First-principles data

CuIrBeLi (F-43m) was studied in DFT (r2SCAN), where its electronic density of states near the Fermi level (within about 0.4 eV) equals 0.247 states/eV per atom.
a SiO2(1 1 0) slab (I-4) (6.3 Å thick film) was studied in DFT (r2SCAN), where its computed direct gap E_g,dir equals 3.977 eV. In experiments on bulk SiO2 (P42/mnm), the optical gap is 8.75 eV (single crystal, 290 K, optical absorption threshold).
TaV3Zr4C4N4 (P3m1) was studied in DFT (PBEsol), where its mass density equals 7.655 g/cm^3, its mean nearest-neighbor separation equals 2.172 angstrom, its a-axis lattice constant equals 5.984 angstrom, its unit-cell edge length c equals 5.615 angstrom, its mean bond length at the Ta site for 6-fold coordination equals 2.180 angstrom and its mean bond length at the V site for 6-fold coordination equals 2.139 angstrom.
a Zn2SeTe(11-20) slab (P3m1) (8.2 Å thick film) was studied in PW91, where its ionization energy equals 5.55 eV.